SevenNet-0 (machine-learned potential) run on HfSi2O6 (space group #21), under an applied pressure of 3 GPa finished: volume = 16.8 A^3/atom
PBE+D3(BJ) run on ordered Mg0.5Hg0.5Cl2 (space group #115), under an applied pressure of 4 GPa finished: volume = 22.0 A^3/atom
PBEsol run on In4AlSb5 (space group R3m) finished: volume = 33.5 A^3/atom
r2SCAN run on Pb2HfTiO6 (space group #225) finished: volume = 13.1 A^3/atom
PET-OMAD-S (machine-learned potential) run on TaAl (space group Cmmm) (remark: doubtful: it relaxed to a cell whose proportions differ from the given one's by over 8%) finished: volume = 16.3 A^3/atom
EAM (force field) run on NiCuAl6 (space group #187) finished: volume = 16.7 A^3/atom
PBEsol run on Nb3WNi4Si4 (space group #6), -2.4% (001) biaxial strain finished: volume = 12.7 A^3/atom
MACE-MPA-0 (machine-learned potential) run on RuBiFe2O6 (space group R3) finished: volume = 12.4 A^3/atom
PBE run on L12 Pt3Sn (space group Pm-3m), at 6 GPa finished: volume = 16.3 A^3/atom; vs observed: Pt3Sn (Pm-3m) at ambient pressure: volume = 16.00 Å³/atom (diffraction)
r2SCAN run on LiBiSe2 (space group P4mm) finished: volume = 25.4 A^3/atom
r2SCAN+SOC run on delta-WN (space group P-6m2) finished: volume = 10.2 A^3/atom; vs observed: volume = 10.23 Å³/atom (diffraction)
PBE run on hexagonal close-packed zinc finished: volume = 14.8 A^3/atom; vs observed: volume = 15.21 Å³/atom (diffraction)
PET-OMAD-S+D3(BJ) (machine-learned potential) run on 2H-tungsten diselenide (space group #194), -3% (0001) biaxial strain finished: volume = 18.0 A^3/atom; vs observed: unstrained WSe2 (P63/mmc): volume = 20.26 Å³/atom (diffraction)
PET-MAD-S 1.6 (machine-learned potential) run on Li2In2SeS3 (space group #5) finished: volume = 23.6 A^3/atom
PET-OMAD-S (machine-learned potential) run on K4AgAuSbAs (space group #8), +1.5% (001) biaxial strain finished: volume = 31.4 A^3/atom
PBE+D3(BJ) run on ordered AlP0.625As0.375 (space group #6) finished: volume = 21.5 A^3/atom
PET-MAD-S 1.6+D3(BJ) (machine-learned potential) run on ordered In0.5Ga0.5Se (space group #156), uniaxial strain ∥ [11-20]: -1.5% finished: volume = 26.5 A^3/atom
GFN1-xTB (tight binding) run on hexagonal close-packed germanium finished: volume = 18.4 A^3/atom; vs observed: Ge (Fd-3m): volume = 22.63 Å³/atom (298 K, diffraction)
PBEsol run on Cs2PdI6 (space group I4/mmm) finished: volume = 39.2 A^3/atom
PBE run on L12 Ni3Pd (space group Pm-3m) finished: volume = 12.1 A^3/atom
PBE+U run on GdFe4Si2 (space group P42/mnm) finished: volume = 13.6 A^3/atom
GFN1-xTB (tight binding) run on SnPb3Se4 (space group #65) finished: volume = 24.9 A^3/atom
MACE-MPA-0 (machine-learned potential) run on epsilon-silver vanadium oxide finished: volume = 12.9 A^3/atom; vs observed: volume = 12.13 Å³/atom (diffraction)
PBE run on Co4HfZrSi4 (space group #65), uniaxial strain ∥ [010]: -1.5% finished: volume = 13.4 A^3/atom